DFT results

orthorhombic Pd4PtNb [#65], (100)-oriented surface, 7.8 Å thick film; r²SCAN+SOC; density of states within about 0.2 eV of the Fermi level: 0.631 states/eV per atom
trigonal CuNi2Co2 [#164]; optPBE-vdW; density of states within about 0.2 eV of the Fermi level: 0.890 states/eV per atom; spin polarisation near the Fermi level: -61.39 %; largest spin moment on one atom: 1.589 μB
rhombohedral MoTa6 [#148], (10-10)-oriented surface, 10.5 Å thick film; r2SCAN; density of states within about 0.2 eV of the Fermi level: 1.094 states/eV per atom
trigonal IrRu2 [#164], (10-10)-oriented surface, 9.4 Å thick film; PBEsol; density of states within about 0.2 eV of the Fermi level: 1.338 states/eV per atom
cubic MoW2Ta [#216], (110)-oriented surface, 11.2 Å thick film; HISS+SOC; density of states within about 0.2 eV of the Fermi level: 0.443 states/eV per atom
VIr8Ni2 [C2/m], (100) surface, 13.0 Å film; PBEsol; density of states within about 0.2 eV of the Fermi level: 1.062 states/eV per atom
hexagonal Zr2N2Te [#194]; LDA; density of states within about 0.2 eV of the Fermi level: 0.126 states/eV per atom
hexagonal Al3Ga2PdMg3 [#189]; HLE17; density of states within about 0.2 eV of the Fermi level: 0.331 states/eV per atom
tetragonal GaRuZrSc [#99]; vdW-DF-cx; density of states within about 0.2 eV of the Fermi level: 0.366 states/eV per atom; mean Fermi velocity: 3.179 10⁵ m/s
Au6AgIn2 [P42/mnm], (100) surface, 13.3 Å film; r2SCAN; density of states within about 0.2 eV of the Fermi level: 0.339 states/eV per atom
tetragonal CoFeBaP2 [#119]; r2SCAN; density of states within about 0.2 eV of the Fermi level: 0.353 states/eV per atom; shear modulus (Hill average): 67.64 GPa; Young's modulus (Hill average): 165.8 GPa; elastic constant C11: 220.9 GPa; elastic constant C12: 56.93 GPa; elastic constant C13: 57.04 GPa
Pd4Sn [Fdd2]; HISS; density of states within about 0.2 eV of the Fermi level: 0.317 states/eV per atom
Hf4NiAl [P4/mcc], (101) surface, 8.1 Å film; r²SCAN+rVV10; density of states within about 0.2 eV of the Fermi level: 0.981 states/eV per atom
tetragonal lanthanum cobalt phosphide oxide [#129]; LDA; density of states within about 0.2 eV of the Fermi level: 0.421 states/eV per atom; spin polarisation near the Fermi level: -5.77 %; largest spin moment on one atom: 0.479 μB [expt.: ordered moment 0.295 μB (powder, for Co, dc magnetisation in the ferromagnetic phase)]
tetragonal BiAg2BaAs [#129]; HSEsol (remark: doubtful); density of states within about 0.2 eV of the Fermi level: 0.258 states/eV per atom
Nb2In5 [P4/mbm], (100) surface, 5.0 Å film; PBEsol; density of states within about 0.2 eV of the Fermi level: 0.891 states/eV per atom